Computed values

Q: What does DFT-PBEsol give for MoPt₂Ta (Pmmm, No. 47)?
A: The theoretical VBM–CBM gap is 0.00 eV.

Q: What does r2SCAN+rVV10 give for monoclinic O₃W (P2₁/c, No. 14) (remark: doubtful: the cells may differ in a second way, such as a distortion that only some of them made, so their differences needn't come from the stated change)?
A: The theoretical VBM–CBM gap is 2.14 eV.
Measurements on it find a band gap of 2.8 eV (n-type).

Task: estimate the r2SCAN0 result for AsAuSi (R3m, No. 160).
Answer: theoretical VBM–CBM gap 2.13 eV

Q: What does hybrid DFT (HSE06) give for N₃Nb₂Zr (P4/nmm, No. 129)?
A: The theoretical VBM–CBM gap is 0.00 eV.

Q: What does hybrid DFT (HSE06) give for CuAgZnSnS4 (I-4)?
A: The theoretical VBM–CBM gap is 1.14 eV.
Experimentally, CuAgZnSnS4 (I-4) has a band gap of 1.57 eV (film, reflectance).

Q: What does hybrid DFT (HSE06) give for GaNi₂SbZr₂ (I4̄2d, No. 122)?
A: The theoretical VBM–CBM gap is 0.71 eV.

Task: estimate the DFT (r2SCAN) result for AlBP2 (P3m1).
Answer: theoretical VBM–CBM gap 0.75 eV

Q: What does hybrid DFT (HSE06) give for CaMg2Sb2 (P-3m1) (+1% uniaxial strain along [11-20])?
A: The theoretical VBM–CBM gap is 1.24 eV.

Task: estimate the r2SCAN+D3(BJ) result for BGa₃P₄ (Pmm2, No. 25).
Answer: theoretical VBM–CBM gap 1.15 eV

Q: What does r2SCAN+D3(BJ) give for F₆NO₂P (Cmmm, No. 65)?
A: The theoretical VBM–CBM gap is 3.73 eV.

Q: What does hybrid DFT (HSE06) give for BMg₃N₃ (P4/mmm, No. 123) (-1% biaxial strain parallel to (001))?
A: The theoretical VBM–CBM gap is 1.36 eV.

Task: estimate the PBEsol+D3 result for BaBrLuO₆ (P312, No. 149) (pressurized to 9 GPa).
Answer: theoretical VBM–CBM gap 0.76 eV

Task: estimate the hybrid DFT (HSE06) result for Al₃As₂Sb (P3m1, No. 156) (+2% biaxial strain parallel to (0001)).
Answer: theoretical VBM–CBM gap 1.33 eV

Q: What does DD-RSH-CAM give for CaOS₃Sb₂ (Cm, No. 8)?
A: The theoretical VBM–CBM gap is 2.47 eV.

Q: What does WC give for Ga₃InN₄ (Pmm2, No. 25) (pressurized to 16 GPa)?
A: The theoretical VBM–CBM gap is 1.18 eV.
Experimentally, Ga3InN4 (alloy, P63mc) has a band gap of 2.55 eV (film, 105 nm, 295 K, optical transmission).

Task: estimate the HLE17 result for wurtzite CdS (P63mc) (+1% biaxial strain in the (11-20) plane).
Answer: theoretical VBM–CBM gap 2.15 eV
Experiment gives unstrained CdS (P63mc) a band gap of 2.4 eV (295 K).

Task: estimate the PBEsol+DMFT result for PRuY (P6̄2m, No. 189).
Answer: theoretical VBM–CBM gap 0.00 eV

Q: What does hybrid DFT (HSE06) give for InRh₃Zn₂ (P4/mmm, No. 123)?
A: The theoretical VBM–CBM gap is 0.00 eV.

Q: What does hybrid DFT (HSE06) give for CsOsF6 (R-3) (-1.5% uniaxial strain along [1-100])?
A: The theoretical VBM–CBM gap is 3.71 eV.

Task: estimate the hybrid DFT (HSE06) result for BaNa₂P₂Sr (P4̄m2, No. 115).
Answer: theoretical VBM–CBM gap 1.75 eV

Task: estimate the rVV10 result for Pb2NiF6 (P-3).
Answer: theoretical VBM–CBM gap 1.69 eV

Q: What does hybrid DFT (HSE06) give for Cd₄HgSTe₄ (R3m, No. 160) (+1.6% biaxial strain in (0001), no Poisson relaxation)?
A: The theoretical VBM–CBM gap is 0.71 eV.

Q: What does DFT (LDA) give for O₂SSc₂ (P3̄m1, No. 164)?
A: The theoretical VBM–CBM gap is 1.85 eV.

Task: estimate the DFT (r2SCAN) result for layered perovskite O₄Sr₂Ti ([001]–[110] shear strain: +0.75%).
Answer: theoretical VBM–CBM gap 2.43 eV
In the lab, unstrained O4Sr2Ti (I4/mmm) shows a band gap of 3.52 eV (powder, 295 K, diffuse reflectance).